According to GGA-PBE, MoN$_2$Ti$_3$ (Imm2) (-2% (001) biaxial strain) has a lattice constant a of 4.084 Å, a lattice constant b of 4.106 Å, a lattice constant c of 8.776 Å, a density of 6.039 g/cm³, a mean distance to the nearest neighbour of 2.039 Å and a shortest distance from Mo to its first shell of neighbours of 2.051 Å.

According to GGA-PBE, Au$_3$La$_2$Sb (Pmm2) (+1% (001) biaxial strain) has a lattice constant a of 4.029 Å, a lattice constant b of 4.680 Å, a lattice constant c of 8.363 Å, a density of 10.43 g/cm³, a mean distance to the nearest neighbour of 2.943 Å and a shortest distance from Sb to its first shell of neighbours of 2.751 Å.

At the GGA-PBEsol level, Al$_2$PtRh (P4/mmm) shows a lattice constant a of 3.090 Å, a lattice constant c of 5.754 Å, a density of 10.64 g/cm³, a mean distance to the nearest neighbour of 2.606 Å, a shortest distance from Pt to its first shell of neighbours of 2.636 Å and a longest distance from Pt to its first shell of neighbours of 3.090 Å.

At the GGA-PBEsol level, NbV3O8 (Cmmm) shows a lattice constant a of 6.492 Å, a lattice constant b of 6.524 Å, a lattice constant c of 5.773 Å, a density of 5.076 g/cm³ and a mean distance to the nearest neighbour of 1.932 Å.

At the GGA-PBE level, TiZn$_2$ (P6$_3$/mmc) (under uniaxial strain of -0.5% in the [11$\bar{2}$0] direction) shows a lattice constant a of 5.074 Å, a lattice constant c of 8.175 Å, a density of 6.530 g/cm³, a mean distance to the nearest neighbour of 2.628 Å, a shortest distance from Zn to its first shell of neighbours of 2.448 Å and a longest distance from Zn to its first shell of neighbours of 2.953 Å. As measured, unstrained TiZn2 (MgZn2 type (C14), P63/mmc) has a = 5.064, c = 8.21 Å (X-ray diffraction).

At the r²SCAN level, NbSe$_5$Ta (Cmcm) (at 3 GPa) shows a lattice constant a of 9.618 Å, a lattice constant b of 11.13 Å, a lattice constant c of 9.625 Å, a density of 4.311 g/cm³, a mean distance to the nearest neighbour of 2.397 Å and a shortest distance from Nb to its first shell of neighbours of 2.344 Å.

At the GGA-PBE level, CdS$_2$Zn (R3m) (-1% (0001) biaxial strain) shows a lattice constant a of 3.964 Å, a lattice constant c of 19.96 Å, a density of 4.437 g/cm³, a mean distance to the nearest neighbour of 2.400 Å, a shortest distance from S to its first shell of neighbours of 2.343 Å and a longest distance from S to its first shell of neighbours of 2.544 Å.

At the GGA-PBEsol level, LuLa4Sc3Si4 (C2/m) (+0.5% uniaxial strain along [001]) shows a lattice constant a of 6.093 Å, a lattice constant b of 15.93 Å, a lattice constant c of 6.129 Å, a density of 5.460 g/cm³, a mean distance to the nearest neighbour of 2.969 Å and a shortest distance from Sc to its first shell of neighbours of 2.864 Å.

At the GGA-PBE level, alpha-trigermanium tetranitride shows a lattice constant a of 8.297 Å, a lattice constant c of 6.001 Å, a density of 5.086 g/cm³, a mean distance to the nearest neighbour of 1.850 Å, a shortest distance from N to its first shell of neighbours of 1.843 Å and a longest distance from N to its first shell of neighbours of 1.867 Å. As measured, it has a = 8.202, c = 5.941 Å (α) and a density of 5.25 g/cm³ (α).

According to r²SCAN, stannite copper cadmium germanium selenide (I$\bar{4}$2m) (-0.75% (110) biaxial strain) has a lattice constant a of 5.774 Å, a lattice constant c of 11.00 Å, a density of 5.688 g/cm³, a mean distance to the nearest neighbour of 2.432 Å, a shortest distance from Se to its first shell of neighbours of 2.399 Å and a longest distance from Se to its first shell of neighbours of 2.663 Å. Experimentally, unstrained Cu2CdGeSe4 (I-42m) has a = 5.747, c = 11.051 Å (powder X-ray diffraction). Experimentally, unstrained Cu2CdGeSe4 (α, stannite type, I-42m) has a density of 5.45 g/cm³.

At the GGA-PBE level, N$_6$Nb$_5$V (P$\bar{6}$m2) (+1% (11$\bar{2}$0) biaxial strain) shows a lattice constant a of 2.975 Å, a lattice constant c of 16.64 Å, a density of 7.874 g/cm³, a mean distance to the nearest neighbour of 2.190 Å, a shortest distance from V to its first shell of neighbours of 2.130 Å and a longest distance from V to its first shell of neighbours of 2.152 Å.

According to rev-vdW-DF2, MoTe$_8$V$_2$W (P3m1) (+1% (0001) biaxial strain) has a lattice constant a of 3.594 Å, a lattice constant c of 27.39 Å, a density of 7.599 g/cm³, a mean distance to the nearest neighbour of 2.724 Å, a shortest distance from W to its first shell of neighbours of 2.745 Å and a longest distance from W to its first shell of neighbours of 2.747 Å.